Computed values

crystal	space group	system	method	remark	magnetic moment [μB/atom]	expt.
W2Re2S5Se3	#156	-	vdW-DF-cx	-	0.03	-
Cu2TiPd	#123	-	DFT (PBEsol)	-	0.28	-
Mn2SSe	#156	-	HSE06 hybrid DFT	-	2.50	-
CrTiHfN3	#107	-	DFT (PBE)	-	0.34	-
Nb3Mn4RuC2	#127	-	DFT (PBE)	-	0.00	-
BaGdFe4O7	P21	-	PBE+U	-	0.61	-
NiFe	#12	+1.5% biaxial strain in the (001) plane	DFT-LDA	-	1.65	unstrained NiFe (alloy, Fm-3m): saturation moment per atom = 1.64 μB (magnetic induction)
Fe2PtPd	#123	-	DFT (PBE)	-	1.64	-
Mn2SbPb	#187	+2% biaxial strain in the (0001) plane	DFT (PBE)	-	1.64	-
CsRbMnHgF6	#119	-	PBE+U	-	0.50	-
Co3Pd3Sn2	#160	-	DFT-LDA	-	0.45	-
TiNb3Co8	P-4m2	-1.5% biaxial strain in the (001) plane	DFT (PBE)	doubtful	0.24	-
GdN	Fm-3m	-1% biaxial strain in the (110) plane	r²SCAN+D3(BJ)	-	3.50	unstrained GdN (Fm-3m): saturation moment per atom = 3.5 μB
Li2MgFeF7	Ima2	-	PBE+U	-	0.46	-
FeCuIr4Se8	#216	+0.5% uniaxial strain along [001]	DFT (PBE)	not the ground state	0.29	-
MnFe2Ni3	#123	-	DFT (PBEsol)	-	1.14	-